Simulation summary

r2SCAN run on Li₃YMn₂Zr₂N₆ in Cm, No. 8 finished: K0 = 140 GPa
r2SCAN run on TaPdGa in F4̄3m, No. 216 finished: atomic volume = 17.8 Å^3/atom
PBEsol run on Co₄AgZn₅ in P4/mmm, No. 123 finished: density = 9.21 g/cc, energy relative to the most stable decomposition products = 79 meV/atom, Fermi-level density of states = 1.23 per eV per atom
r²SCAN+U run on Ti₂OsO₆ in P2₁/c, No. 14 finished: density = 6.66 g/cc
r2SCAN run on calcium acetylide in P2, No. 3 finished: rigidity modulus = 19 GPa, modulus of elasticity = 51 GPa
r2SCAN run on SrIn₂SnN₄ in P3₁21, No. 152 finished: total magnetic moment per atom = 0.00 Bohr magnetons per atom
r2SCAN run on rocksaline MgMoN₂ finished: atomic volume = 9.6 Å^3/atom; vs measured: volume = 9.68 Å³/atom (298 K, diffraction)
r2SCAN run on ZrMoO₄ in I4₁md, No. 109 finished: maximum local magnetic moment = 1.13 Bohr magnetons, Js = 0.32 T, magnitude of the spin polarization at the Fermi level = 100 %, energy gain of the FM state over the most stable alternative spin configuration = 19 meV per magnetic atom